We ran MACE-MPA-0 (machine-learned potential) on HfZrTi₂Si₂Ge₂ (Pm) ((100) in-plane biaxial strain of -1%) and found that its volume is 16.5 Å³/atom. When Ga₂AlP₃ (I-4m2) is calculated with PET-OMat-S (machine-learned potential), the volume is 20.9 Å³/atom. When InGa₂PBi₂ (I-4m2) is calculated with PET-MAD-S 1.6 (machine-learned potential), the volume is 29.7 Å³/atom. We ran PET-OMAD-S (machine-learned potential) on ZnSnO3 (R32) (-1.2% biaxial strain in the (0001) plane) and found that its volume is 11.3 Å³/atom. When HfNb₂CN₂ (P3m1) ((11-20) in-plane biaxial strain of +2%) is calculated with PET-OMat-S (machine-learned potential), the volume is 11.7 Å³/atom. We ran r2SCAN on In₂GaSb₃ (P3m1) and found that its volume is 33.1 Å³/atom. When PtS₂ (P-3m1) ((0001) in-plane biaxial strain of -1%) is calculated with r2SCAN+rVV10 (remark: doubtful: it relaxed to a cell whose proportions differ from the given one's by over 8%), the volume is 18.7 Å³/atom. Measurements on unstrained PtS2 (P-3m1) find a volume of 18.26 Å³/atom (diffraction). When CoNiSi₂ (Pmc2₁) ((001) in-plane biaxial strain of -0.8%) is calculated with GFN1-xTB (tight binding), the volume is 12.9 Å³/atom. When rhombohedral KNbO₃ ([11-20] axis strained uniaxially by -2.4%) is calculated with optB88-vdW, the volume is 13.1 Å³/atom. In experiments on unstrained KNbO3 (P4mm), the volume is 12.98 Å³/atom (diffraction). We ran vdW-DF on Na2Au2TeSe (Amm2) and found that its volume is 27.2 Å³/atom. When Mn₄GeS₈ (F-43m) is calculated with PBE, the volume is 16.4 Å³/atom. When bromargyrite (AgBr) (P = 3 GPa) is calculated with PBEsol, the volume is 21.9 Å³/atom. Experimentally, AgBr (Fm-3m) at ambient pressure has a volume of 24.07 Å³/atom (diffraction).